We ran PET-OMAD-S (machine-learned potential) on Te-I (-1.5% biaxial strain in the (10-10) plane) and found that its cell volume per atom is 31.4 Å³/atom. When unstrained Te (P3121) is measured, the volume is 33.94 Å³/atom (diffraction).
When defect chalcopyrite CdGa2Se4 [I-4] (+3% biaxial strain in the (001) plane) is calculated with PBEsol, the cell volume per atom is 25.8 Å³/atom. When unstrained CdGa2Se4 (I-4) is measured, the volume is 25.28 Å³/atom (diffraction).